r2SCAN+D3(BJ)-ATM run on InGaAl2Sb4 [P-4m2] (remark: doubtful: it includes the strain energy of another functional's geometry) finished: energy of formation = -0.2 eV per atom
SevenNet-l3i5 (machine-learned potential) run on monoclinic InGaSe₂ [Cm] (remark: doubtful: it includes the strain energy of another functional's geometry) finished: energy of formation = -0.5 eV per atom
r2SCAN meta-GGA run on monoclinic TaPtSe₄ [C2/c] (remark: doubtful: it includes the strain energy of another functional's geometry) finished: energy of formation = -0.6 eV per atom
DFT (PBE) run on tetragonal Na₁₂O₄BrClI₂ [I4/mmm] finished: energy of formation = -1.4 eV per atom
r2SCAN meta-GGA run on α-quartz GeO₂ [P3₂21] finished: energy of formation = -1.8 eV per atom [expt.: formation enthalpy = -554.6 kJ/mol (powder, 298 K, fluorine combustion calorimetry)]
MACE-MPA-0 (machine-learned potential) run on rhombohedral NbSSe [R3m], nanosheet, layer number N = 1 (remark: doubtful: it includes the strain energy of another functional's geometry) finished: energy of formation = -0.9 eV per atom
DFT-LDA run on hexagonal TaNbS₄ [P6₃/mmc] finished: energy of formation = -1.2 eV per atom
vdW-DF-cx run on trigonal WSSe [P-3m1] (remark: doubtful: it includes the strain energy of another functional's geometry) finished: energy of formation = -0.8 eV per atom
r2SCAN+D3(BJ) run on SrCd [Pm-3m] (remark: doubtful: it includes the strain energy of another functional's geometry) finished: energy of formation = -0.3 eV per atom
revPBE+D3 run on gamma-Ge₃N₄ (remark: doubtful: it includes the strain energy of another functional's geometry) finished: energy of formation = 0.1 eV per atom [expt.: Ge3N4 (phase not stated): formation enthalpy = -65.3 kJ/mol (298 K)]
vdW-DF-cx run on monoclinic TiSnSe₄ [C2/m], nanosheet, layer number N = 1 (remark: doubtful: it includes the strain energy of another functional's geometry) finished: energy of formation = -0.6 eV per atom
MACE-MPA-0 (machine-learned potential) run on hexagonal BaSrH₃NO₆ [P-6] finished: energy of formation = -1.7 eV per atom
DFT (PBE) run on rhombohedral LaYGeI₂ [R3m], nanosheet, layer number N = 1 (remark: doubtful: it includes the strain energy of another functional's geometry) finished: energy of formation = -1.3 eV per atom
PET-MAD-S 1.6 (machine-learned potential) run on trigonal Li₃LaPSb [P3m1] finished: energy of formation = -1.1 eV per atom
DFT (PBEsol) run on rhombohedral Li₃NbTe₃S [R3m] finished: energy of formation = -0.7 eV per atom
DFT (PBE) run on tetragonal Hf₄Si₄P₂ICl [I4mm] (remark: doubtful: it includes the strain energy of another functional's geometry) finished: energy of formation = -0.7 eV per atom
PET-MAD-S 1.6 (machine-learned potential) run on rhombohedral Zr₃Ge₃N₈ [R-3m] finished: energy of formation = -0.7 eV per atom
WC run on As₄Se₃S₃, nanosheet (remark: doubtful: it includes the strain energy of another functional's geometry) finished: energy of formation = -0.1 eV per atom
DFT-LDA run on W2Mo3 [C2/m] (remark: doubtful: it includes the strain energy of another functional's geometry) finished: energy of formation = 0.0 eV per atom
r2SCAN+D3(BJ) run on alpha-SnO [P4/nmm], sheet, 1 layer (remark: doubtful: it includes the strain energy of another functional's geometry) finished: energy of formation = -1.4 eV per atom
DFT (PBEsol) run on tetragonal YVRu₂ [P4/mmm] finished: energy of formation = -0.2 eV per atom
PET-MAD-S 1.6+D3(BJ) (machine-learned potential) run on monoclinic InGaAlBP₄ [Cm] finished: energy of formation = -0.3 eV per atom
PBE+D3(BJ) run on trigonal Pd₃P₂S₈ [P-3m1], nanosheet, layer number N = 1 finished: energy of formation = -0.3 eV per atom
DFT (PBE) run on trigonal Cd₂STe [P3m1] (remark: doubtful: it includes the strain energy of another functional's geometry) finished: energy of formation = -0.5 eV per atom
DFT (PBEsol) run on Zr6CN5 [Cmmm] finished: energy of formation = -1.8 eV per atom
PET-OMat-S (machine-learned potential) run on monoclinic SnCSi₄ [P2/c] finished: energy of formation = 0.3 eV per atom
SevenNet-l3i5 (machine-learned potential) run on Al3As2Sb [I-4m2] finished: energy of formation = -0.4 eV per atom
r2SCAN meta-GGA run on rhombohedral ZnCd₅S₂Se₄ [R3] finished: energy of formation = -0.8 eV per atom
SevenNet-0 (machine-learned potential) run on GaAlNP [P3m1] finished: energy of formation = -0.4 eV per atom
DFT (PBEsol) run on trigonal Cu₃Zn₂Pd [P-3m1] finished: energy of formation = -0.2 eV per atom
DFT (PBEsol) run on WC-type MoP finished: energy of formation = -0.8 eV per atom
DFT (PBE) run on trigonal In₃NAsSb [P3m1] finished: energy of formation = 0.2 eV per atom